Calculations on Ti3NbCo8 (space group R3m) (-3% biaxial strain in the (11-20) plane) with PBEsol yield an average DOS within approximately ±0.4 eV of the Fermi level of 1.373 states/eV per atom, an E_strained − E_unstrained of 34.93 meV per atom and a mean in-plane stress (negative in compression) of -15.71 GPa.
Calculations on a 2D sheet of TiPS3 with LDA (remark: doubtful: it includes the strain energy of another functional's geometry) yield a formation energy of -0.87 eV per atom.
With PET-OMat-S (machine-learned potential), we obtain for PtCo3SnS2 (space group R-3m) (uniaxial strain ∥ [0001]: -1.6%) an E_strained − E_unstrained of 1.894 meV per atom and a stress along the uniaxial loading direction (positive for tension) of -2.509 GPa.
Calculations on BP (space group P-6m2) (-2% biaxial strain in the (0001) plane) with r2SCAN yield a me* of 0.33 m0. Experimentally, unstrained BP (zincblende, F-43m) has an electron mass of 0.67 m_e (300 K).
Calculations on ordered In0.5Ga0.5S (space group P6_3mc) (in the InGaSe2 lattice) with PBE+D3(BJ) yield a calculated min. direct gap of 0.555 eV.
Calculations on CoGaSn (space group I4mm) with PET-OMat-S (machine-learned potential) yield a formation energy of 0.08 eV per atom.
With PBE+U, we obtain for Mn2HfSnO6 (space group R3) a largest local spin magnetic moment μ_spin of 4.498 μB.
Calculations on a sheet of Pb2SSe (-2% uniaxial strain in its plane, at right angles to a shortest lattice vector) with PBE yield an E_strained − E_unstrained of 1.483 meV per atom and a σ2D (uniaxial, tensile positive) of -0.518 N/m.
Calculations on LiZnPSe4 (space group I-4) with PBEsol yield a density of 4.107 g cm⁻³, an average nearest-neighbor distance of 2.300 Å, a lattice parameter along the a axis of 6.029 Å, a lattice parameter c of 9.324 Å and a mean radius of the first coordination shell around the selenium site of 2.224 Å.
Calculations on AlWCo4 (space group F-43m) with PBEsol yield an average DOS within approximately ±0.2 eV of the Fermi level of 1.325 states/eV per atom, a spin polarization near EF of -10.63 % and a largest local spin magnetic moment μ_spin of 0.302 μB.
With rigid-ion Morse (force field), we obtain for tetragonal ZrO2 (ε_biax = +1.5% in the (110) plane) (remark: doubtful) a volume of 11.3 Å³/atom. Experiment gives unstrained ZrO2 (P42/nmc) a volume of 11.13 Å³/atom (diffraction).
With PBEsol, we obtain for Al3As2Sb (space group I-4m2) a density of 3.911 g cm⁻³, an average nearest-neighbor distance of 2.509 Å, a lattice parameter along the a axis of 4.137 Å and an average distance from the Al site to its 4 nearest neighbors of 2.532 Å.
Calculations on ordered Ga0.5In0.5As0.5Sb0.5 (space group R3m) with r2SCAN yield a calculated band gap of 0.00 eV.
With PBEsol, we obtain for GdScFe4 (space group F-43m) a volume of 14.2 Å³/atom.
With PBEsol, we obtain for Fe2Co4InAl (space group R-3m) a lattice parameter along the a axis of 4.059 Å, a lattice parameter c of 20.08 Å, a density of 8.507 g cm⁻³, an average nearest-neighbor distance of 2.409 Å, a minimum first-shell distance around Co of 2.390 Å and a longest Co–neighbour distance in the first coordination sphere of 3.021 Å.
Calculations on Ba2SrO3 (space group P-3m1) (at a pressure of 3 GPa) with PBE yield a volume change of -3.726 %.